Simulation summary

HSE06 gives Al<sub>2</sub>Ni [P2<sub>1</sub>/m] a theoretical electronic band gap of 0.00 eV.
HSE06+D3(BJ) gives 2H-S<sub>2</sub>Sn [P-3m1] a theoretical electronic band gap of 2.34 eV. In experiments on it, the band gap is 2.34 eV (indirect absorption edge at 5-300 K).
HSE06+D3(BJ) predicts that C<sub>5</sub>P<sub>4</sub> [R3c] has a theoretical electronic band gap of 3.52 eV.
PBEsol+D3(BJ) gives Ba<sub>4</sub>Cl<sub>3</sub>H<sub>4</sub>I [I4mm] a theoretical electronic band gap of 3.47 eV.
HISS predicts that Ga<sub>2</sub>NSb [Pmc2<sub>1</sub>] (+2.4% [100] uniaxial strain) has a theoretical electronic band gap of 0.00 eV.
rev-vdW-DF2 predicts that NiAu2CuSn2 [Immm] (at 8 GPa) has a theoretical electronic band gap of 0.00 eV.
LDA predicts that Al<sub>5</sub>PSb<sub>4</sub> [R3m] has a theoretical electronic band gap of 0.26 eV.
HSE06 gives Ga<sub>2</sub>InN<sub>4</sub>Sc [R-3m] ((0001) biaxial strain, ε = -2.4%) a theoretical electronic band gap of 2.53 eV.
LDA gives ScZnZr<sub>2</sub> [P4mm] a theoretical electronic band gap of 0.00 eV.
HSE06 predicts that CsI<sub>2</sub>Na [P4/nmm] has a theoretical electronic band gap of 4.30 eV.
DD-r2SCANH predicts that O<sub>2</sub>Se [Pmc2<sub>1</sub>] has a theoretical electronic band gap of 6.38 eV.
HISS gives LaMg<sub>2</sub>Zn<sub>2</sub> [I4/mmm] (lattice parameters set to SrMg<sub>2</sub>Zn<sub>2</sub> values) a theoretical electronic band gap of 0.00 eV.
TASK gives ZrSeTe [F-43m] a theoretical electronic band gap of 0.26 eV.
SCAN predicts that K<sub>2</sub>Mg<sub>3</sub>P<sub>4</sub>Pb [C222] has a theoretical electronic band gap of 0.54 eV.
PBEsol+SOC gives Si3Ge2Sn [P3m1] (-0.8% uniaxial strain along [0001]) a theoretical electronic band gap of 0.00 eV.
SCAN predicts that CsCl-type CsI [Pm-3m] (at 0.5 GPa) has a theoretical electronic band gap of 4.60 eV. Measurements on CsI (B2 (CsCl type), Pm-3m) find a band gap of 6.4 eV (at zero pressure).
ωB97X predicts that CaMgTe<sub>2</sub> [R-3m] ((0001) biaxial strain, ε = -2.4%) has a theoretical electronic band gap of 6.53 eV.
HISS predicts that CaNi<sub>2</sub>Zr<sub>2</sub> [I4/mmm] (lattice parameters set to CaZr<sub>2</sub>Ir<sub>2</sub> values) has a theoretical electronic band gap of 0.00 eV.
HSE06 gives Pt2GeSi [Pmn21] a theoretical electronic band gap of 0.00 eV.
rSCAN gives AlGaS<sub>2</sub>Se [Cm] (-1.2% [010] uniaxial strain) a theoretical electronic band gap of 2.40 eV.
mTASK gives Pb<sub>3</sub>Se<sub>3</sub>SnTe [R3m] (biaxially strained by -3% in the (0001) plane, cell otherwise fixed) a theoretical electronic band gap of 0.67 eV.
HSE06 predicts that NPtTi<sub>3</sub> [Pm-3m] (lattice parameters set to Cr<sub>3</sub>PtN values) has a theoretical electronic band gap of 0.00 eV.
GGA-PBEsol predicts that HgAlSe [P-6m2] has a theoretical electronic band gap of 0.00 eV.
DD-r2SCANH predicts that NaO [P-6m2] has a theoretical electronic band gap of 6.25 eV.